Calculated properties

Q: What does r2SCAN+U give for NiSr₂O₃Cl (P4/nmm)?
A: The cell volume per atom is 15.4 Å^3/atom.

Task: estimate the r²SCAN result for Pr₂SiO₄CN₂ (P1̄).
Answer: cell volume per atom 13.6 Å^3/atom

Task: estimate the r2SCAN+U result for VSbO₄ (P4̄2₁m).
Answer: theoretical band gap 1.20 eV

Task: estimate the r2SCAN+rVV10 result for AgVO3 (I41md).
Answer: formation energy from the elements -1.80 eV per atom

Q: What does r2SCAN+U give for MoMn₂O₅ (C2/m)?
A: The mass per unit volume is 3.87 g/cm³ and the energy relative to the most stable decomposition products is 52 meV atom⁻¹.

Task: estimate the r²SCAN result for brownmillerite GaMnCa₂O₅ (Ima2).
Answer: magnetization M 0.44 μB/atom

Q: What does r2SCAN+U give for MoPaBa₂O₆ (Fm3̄m)?
A: The maximum local moment m_max is 1.69 μ_B, the net magnetization is 0.00 T and the energy by which FM order is favored over the best competing order is -21 meV per magnetic atom.

Task: estimate the r2SCANh result for ZnLi₂O₂ (P2/m).
Answer: theoretical band gap 3.90 eV

Q: What does PBEsol's bands and phonons, by Fröhlich's formula give for Bi₂YLiK₂ (P4̄m2)?
A: The Fröhlich parameter max(α_e, α_h) is 2.5.

Task: estimate the r2SCAN+U result for FeMnCs₂O₄ (I4̄).
Answer: mass per unit volume 5.06 g/cm³

Q: What does the Wannier-Mott model (on r2SCAN's masses and permittivity) give for K2AgAuCl6 (C2/m)?
A: The theoretical exciton binding energy E_b accounted for in the optical band gap is 0.06 eV.

Task: estimate the r2SCAN+U result for MnFeGaO4 (Imma).
Answer: B_0 179 GPa

Q: What does HSE06 give for Ag2BiNbO6 (R3)?
A: The theoretical band gap is 1.08 eV.

Q: What does rev-vdW-DF2 give for S3O4Cl4 (P1)?
A: The theoretical band gap is 2.44 eV.

Task: estimate the r²SCAN result for Rh₂USi₂ (I4/mmm).
Answer: maximum local moment m_max 2.32 μ_B, net magnetization 0.00 T, magnitude of the spin polarisation of the Fermi-level density of states 0.0 % and energy by which FM order is favored over the best competing order -108 meV per magnetic atom
Experimentally, it has an ordered moment of 1.95 μB (ThCr2Si2 type, for U).

Q: What does r²SCAN give for AlRbF₄ (P4/mbm)?
A: The formation energy from the elements is -3.65 eV per atom.

Q: What does optB86b-vdW give for LiHCl₂ (Cm)?
A: The theoretical band gap is 5.72 eV.

Q: What does r2SCAN+rVV10 give for V₅K₄O₁₄ (C2)?
A: The theoretical lowest direct bandgap is 0.98 eV.

Q: What does r²SCAN give for SnIr₃Li₃C (R3)?
A: The formation energy from the elements is -0.10 eV per atom.

Task: estimate the an optimally tuned hybrid (PBE-based, with a spin-orbit correction) result for TiSrLi₂O₄ (I4̄2m).
Answer: offset of the lowest direct gap above the band gap, calculated with the optimally tuned hybrid 0.03 eV

Q: What does r2SCAN+rVV10 give for GaCuP₂S₆ (P3̄1c)?
A: The mass per unit volume is 3.34 g/cm³ and the energy of cohesion is 3.66 eV per atom.

Task: estimate the r2SCANh result for V2F9 (P1).
Answer: magnetization M 0.09 μB/atom

Task: estimate the r²SCAN result for Be₄MgO₅ (Cmc2₁).
Answer: B_0 198 GPa

Q: What does GGA-PBE give for Zn₂PtRh (Fm3̄m)?
A: The magnetization M is 0.00 μB/atom.

Task: estimate the r2SCAN+U result for V₄LiO₈ (Pm).
Answer: theoretical lowest direct bandgap 0.54 eV

Q: What does r²SCAN give for Hg₂SrBaO₄ (R3̄m)?
A: The mass per unit volume is 6.52 g/cm³, the energy relative to the most stable decomposition products is 14 meV atom⁻¹ and the energy of cohesion is 3.82 eV per atom.

Task: estimate the r²SCAN result for Mg₅NdAs₄ (P3̄m1) (remark: 4f moments left out).
Answer: magnetization M 0.00 μB/atom

Task: estimate the r²SCAN result for BeHPO₄·H₂O (Cc).
Answer: cell volume per atom 9.1 Å^3/atom

Q: What does r²SCAN give for LiBC2O4F2 (Cmcm)?
A: The formation energy from the elements is -2.02 eV per atom.

Task: estimate the r²SCAN result for hexagonal Laves phase V₂Ta.
Answer: cell volume per atom 14.9 Å^3/atom
Experiment gives V2Ta (Fd-3m) a volume of 15.29 Å³/atom (diffraction).

Task: estimate the HSE06 result for ScBr₂F (Immm).
Answer: theoretical lowest direct bandgap 4.23 eV

Q: What does r²SCAN give for CoAlB₂O₆ (R3̄)?
A: The B_0 is 233 GPa.